With r2SCAN meta-GGA, we obtain for Ti4MoN5 (space group I4/mmm) an atomic volume of 9.7 Å3/atom.
With DFT (PBEsol), we obtain for ordered ZnSe0.25Te0.5S0.25 (space group No. 8) (uniaxially strained by -0.8% along [001]) an atomic volume of 24.2 Å3/atom.
Calculations on La6GdSe8 (space group No. 225) with HSE06 hybrid DFT yield an atomic volume of 29.6 Å3/atom.
With N12, we obtain for MgTaRu2 (space group No. 225) an atomic volume of 14.8 Å3/atom.
With LC-ωPBE, we obtain for B2Al4As5P (space group No. 156) an atomic volume of 18.6 Å3/atom.
With vdW-DF, we obtain for stannite copper cadmium tin selenide an atomic volume of 27.8 Å3/atom. As measured, it has a volume of 24.26 Å³/atom (diffraction).
Calculations on Mg2HgZnS4 (space group R3m) (R3m order with 20% unlike pairs) with DFT (PBEsol) yield an atomic volume of 22.4 Å3/atom.
Calculations on silver bismuth sulfide (space group No. 99) with r2SCAN meta-GGA yield an atomic volume of 23.3 Å3/atom. In experiments on AgBiS2 (P-3m1), the volume is 22.79 Å³/atom (diffraction).
With r2SCAN meta-GGA, we obtain for Ga3AlBSb5 (space group No. 160) ((0001) in-plane biaxial strain of +2%) an atomic volume of 27.7 Å3/atom.
Calculations on Au3BiTe4 (space group I4/mmm) with DFT (PBEsol) yield an atomic volume of 25.4 Å3/atom.
With DFT (PBEsol), we obtain for Ca3PtCu (space group P21/m) an atomic volume of 24.4 Å3/atom.
Calculations on orthorhombic silicon diselenide with MACE-MPA-0+D3(BJ) (machine-learned potential) yield an atomic volume of 28.5 Å3/atom. In the lab, it shows a volume of 28.25 Å³/atom (diffraction).
Calculations on Fe2CoNi5 (space group Pmmm) (+2.4% uniaxial strain along [001]) with MEAM (force field) yield an atomic volume of 11.3 Å3/atom.
With r2SCAN meta-GGA, we obtain for V4Mo3Fe (space group No. 123) (remark: doubtful) an atomic volume of 14.0 Å3/atom.
Calculations on Sn4Si3 (space group No. 160) ((0001) in-plane biaxial strain of +1%) with PET-OMat-S (machine-learned potential) yield an atomic volume of 29.5 Å3/atom.
With PET-OMAD-S (machine-learned potential), we obtain for AuAgPdSn (space group Ama2) an atomic volume of 17.2 Å3/atom.
Calculations on ytterbium niobate (space group No. 141) with HSE06 hybrid DFT yield an atomic volume of 13.9 Å3/atom.
Calculations on In2GaYN4 (space group No. 38) with PET-OMat-S (machine-learned potential) yield an atomic volume of 15.6 Å3/atom.
With N12, we obtain for Co5Pd (space group No. 164) an atomic volume of 11.3 Å3/atom.
Calculations on Rb2KYF6 (space group Fm-3m) with r2SCAN meta-GGA yield an atomic volume of 20.2 Å3/atom.
With HSE06 hybrid DFT, we obtain for Zr4Ti2MoBi (space group No. 38) an atomic volume of 20.7 Å3/atom.
With DFT (PBEsol), we obtain for La3C2 (space group No. 166) (pressure: 5 GPa) an atomic volume of 22.0 Å3/atom.
Calculations on MgPbSnS3 (space group No. 156) with DFT (PBEsol) yield an atomic volume of 22.4 Å3/atom.
With r2SCAN+rVV10, we obtain for Ti5Ir6Cu (space group Immm) an atomic volume of 14.4 Å3/atom.
Calculations on C4H8N10S8 (space group No. 2) with r2SCAN+D4 yield an atomic volume of 13.5 Å3/atom.
Calculations on Zr4N2SbS (space group No. 187) with DFT (PBEsol) yield an atomic volume of 15.7 Å3/atom.
Calculations on FeNiCu2 (space group No. 119) with r2SCAN meta-GGA yield an atomic volume of 11.4 Å3/atom.
With DFT (PBEsol), we obtain for LaYbSe2S (space group No. 36) (uniaxially strained by +2.25% along [010]) an atomic volume of 25.1 Å3/atom.
With PET-OMAD-S (machine-learned potential), we obtain for Ti2TaCu6 (space group No. 191) (pressure: 1.5 GPa) an atomic volume of 12.9 Å3/atom.
Calculations on C12H4Br4O2 (space group No. 14) (pressure: 2 GPa) with rVV10 yield an atomic volume of 13.0 Å3/atom. Experimentally, C12H4Br4O2 (P21/c) at ambient pressure has a volume of 14.55 Å³/atom (100 K, diffraction).
Calculations on PtTe (space group No. 194) with vdW-DF3-opt1 yield an atomic volume of 21.9 Å3/atom. In the lab, PtTe (P63/mmc) shows a volume of 19.93 Å³/atom (diffraction).
Calculations on Tl2Cu2ZrSe4 (space group No. 12) ((001) in-plane biaxial strain of -0.5%) with HSE06 hybrid DFT yield an atomic volume of 23.7 Å3/atom.